Computed values

We ran r²SCAN on TiMo$_3$CN$_3$ [P3m1] (+1.6% biaxial strain in the (0001) plane, other dimensions held) and found that its calculated band gap is 0.0 eV.
We ran DFT-LDA on ZrSeTe [P-6m2] (on the lattice of WSeTe) and found that its calculated band gap is 0.0 eV.
When Au$_2$WS$_4$ (gold tungsten sulfide) [P$\bar{4}$2m] (-1.5% uniaxial strain along [110]) is calculated with DFT-LDA, the calculated band gap is 0.6 eV.
We ran r²SCAN on Ag$_2$CuSb (silver copper antimonide) [P3m1] (at 2.5 GPa) and found that its calculated band gap is 0.0 eV.
When cubic CsPbBr$_3$ [Pm$\bar{3}$m] (-1.5% uniaxial strain along [110]) is calculated with LAK, the calculated band gap is 2.4 eV.
When intermetallic PdNiPb [P4/nmm] (on the lattice of PdNiGe) is calculated with WC, the calculated band gap is 0.0 eV.
When cubic ZrO$_2$ is calculated with r²SCAN, the calculated band gap is 4.0 eV. In experiments on ZrO2 (Fm-3m), the band gap is 5.8 eV (cubic fluorite, indirect).
We ran GGA-PBE on Rb2PbO3 [Cmcm] and found that its calculated band gap is 1.4 eV.
When NaMnAs (sodium manganese arsenide) [P4/nmm] (-1.2% biaxial strain in the (110) plane) is calculated with GGA-PBE, the calculated band gap is 0.2 eV.
When intermetallic Pt$_2$GaAl$_2$ [P3m1] is calculated with GGA-PBE, the calculated band gap is 0.0 eV.
When ThB$_{12}$ (thorium boride) [Fm$\bar{3}$m] (at 2.5 GPa) is calculated with r2SCAN+rVV10, the calculated band gap is 0.0 eV.
We ran GGA-PBE on Ag [C2/m] (+1.2% biaxial strain in the (001) plane) and found that its calculated band gap is 0.0 eV. As measured, unstrained Ag (Fm-3m) has a band gap of 0 eV (a metal, no gap).
We ran GGA-PBEsol on Hf$_2$ZrCN$_2$ [I4mm] and found that its calculated band gap is 0.0 eV.
When cubic BaZrO$_3$ (-1.2% uniaxial strain along [111]) is calculated with revPBE, the calculated band gap is 3.0 eV. In experiments on unstrained BaZrO3 (Pm-3m), the band gap is 5.1 eV (powder, UV-vis diffuse reflectance).
When WMo$_3$Se$_8$ (tungsten molybdenum selenide) [Pmm2] (+1.2% shear strain between [100] and [010]) is calculated with PBEsol0, the calculated band gap is 1.9 eV.
We ran GGA-PBEsol on Sn$_3$Ge$_3$N$_8$ [P$\bar{6}$] and found that its calculated band gap is 0.5 eV.
We ran SCAN on HfZr$_4$O$_{10}$ (hafnium zirconium oxide) [I4/mmm] (-1.5% biaxial strain in the (001) plane) and found that its calculated band gap is 3.8 eV.
When a freestanding sheet of Bi$_2$OSe$_2$ (on the lattice of Bi2OS2) is calculated with HSE06@PBE, the calculated band gap is 1.8 eV.
We ran r²SCAN on CaZrO$_3$ (calcium zirconium oxide) [P4mm] (on the lattice of PbZrO3) and found that its calculated band gap is 3.7 eV.
We ran GW (G0W0 from PBE) on SnSi$_3$C$_4$ [P$\bar{4}$3m] (-1.6% uniaxial strain along [111]) and found that its calculated band gap is 2.4 eV.
When ZrTa$_3$Si$_4$ (zirconium tantalum silicide) [Pmm2] is calculated with optB88-vdW, the calculated band gap is 0.0 eV.
When cuprite Cu$_2$O is calculated with HSE, the calculated band gap is 1.8 eV. In the lab, Cu2O (Pn-3m) shows a band gap of 2.17 eV (cubic, 298 K).
When CaLaAlO$_4$ (calcium lanthanum aluminum oxide) [I4mm] is calculated with r²SCAN, the calculated band gap is 3.5 eV.
We ran rSCAN on MgZn$_2$O$_3$ (magnesium zinc oxide) [P$\bar{3}$m1] (+4.5% biaxial strain in the (0001) plane) and found that its calculated band gap is 2.3 eV. In the lab, MgZn2O3 (alloy, P63mc) shows a band gap of 3.99 eV (film, optical transmission).
We ran GGA-PBE on Ti$_2$ZrSnO$_8$ (titanium zirconium tin oxide) [I$\bar{4}$] (+2.4% uniaxial strain along [001], other dimensions held) and found that its calculated band gap is 2.3 eV.
We ran WC on Sr$_2$PdO$_3$ (strontium palladium oxide) [Immm] (+2% uniaxial strain along [001]) (remark: doubtful: the gap is so narrow that the bands may be crossed or inverted) and found that its calculated band gap is 0.0 eV.
We ran HSEsol on Mn$_2$BiBr (manganese bismuth bromide) [P3m1] and found that its calculated band gap is 0.4 eV.
We ran DFT-LDA on intermetallic AuCu$_2$Sn$_3$ [Cm] (+1.5% biaxial strain in the (001) plane) and found that its calculated band gap is 0.0 eV.
When In$_4$Al$_2$N$_5$P [Cm] (+3.6% biaxial strain in the (001) plane, other dimensions held) is calculated with GGA-PBEsol, the calculated band gap is 0.0 eV.
When SrBi$_2$O$_6$ (strontium bismuth oxide) [P$\bar{3}$1m] (+3% uniaxial strain along [0001]) is calculated with HSE06@PBE, the calculated band gap is 2.8 eV. Experiment gives unstrained SrBi2O6 (P-31m) an optical gap of 2.0 eV (diffuse reflectance).
We ran GW (G0W0 from PBE) on HfZrO4 [P-4m2] and found that its calculated band gap is 5.9 eV.
When B2 CdAg is calculated with LDA (VWN), the calculated band gap is 0.0 eV. As measured, it has a band gap of 0 eV (metallic, no gap).